Calculated properties

| Formula | Symmetry | System | Theory | Remark | Result | lab value |
|---|---|---|---|---|---|---|
| GeSSe | C2, No. 5 | Si_Ge defect, sublattice concentration 1/12 | PBE+D3(BJ) | doubtful: it includes the strain energy of another functional's geometry | substitution energy -0.75 eV | - |
| sinoite (disilicon dinitride oxide) | - | (110) face, 4.7 Å thin film | HSE06@PBE | - | calculated band gap 4.87 eV | - |
| thortveitite-type YDS | - | - | PBEsol | - | lattice constant a 6.858 Å; lattice constant b 8.966 Å; lattice constant c 4.737 Å | a = 6.873, b = 8.97, c = 4.718 Å (298 K, on the paper's own axes) |
| orthorhombic TiNiSi | Pnma | (001) surface, 10.4 Å film | PBEsol | - | density of states within about 0.2 eV of the Fermi level 0.826 states/eV per atom | - |
| nickel dibromide (NiBr2) | - | atomically thin sheet | HSE06 | - | calculated widest gap near the Fermi level 3.388 eV; calculated gap between filled and empty levels 3.388 eV; largest spin moment on one atom 1.597 μB | - |
| ordered Hf0.25Ti0.75Si2 | C222, No. 21 | neutral V_Ti defect (site 1 of 2), supercell of 24 atoms | LDA | - | density of states within about 0.4 eV of the Fermi level 0.439 states/eV per atom | - |
| zinc difluoride (ZnF2) | - | slab model of the (001) surface, ~8 Å thick, outermost Zn replaced by Cd | PBEsol | - | ionization potential 6.46 eV | - |
| indium(III) phosphide (InP) | - | (110) face, 22.9 Å thin film | HSE06@PBE | - | calculated band gap 1.57 eV | bulk InP (sphalerite, F-43m): band gap = 1.35 eV (at Γ) |
| AlGaNP | P3m1, No. 156 | (11-20) face, 7.0 Å thin film | HSE06 | - | electron affinity 3.82 eV | - |
| cadmium tin phosphide (CdSnP2) | P3m1, No. 156 | (11-20) face, 6.2 Å thin film | WC | - | calculated smallest direct gap 0.459 eV | CdSnP2 (chalcopyrite, I-42d): band gap = 1.16 eV (300 K, direct, undoped) |
| TiO2 | Pnma | (001) surface, 18.1 Å film | WC | - | ionization potential 6.27 eV | TiO2 (P42/mnm): ionisation energy = 7.36 eV (single crystal, (001) face, photoelectron spectroscopy) |
| ordered Mg0.75Zn0.25O | Pm-3m, No. 221 | - | PBE | - | highest zone-centre vibration of the computed cell 505.7 cm⁻¹; energy of mixing from ZnO and MgO in the Fm-3m structure -3.771 meV/atom | - |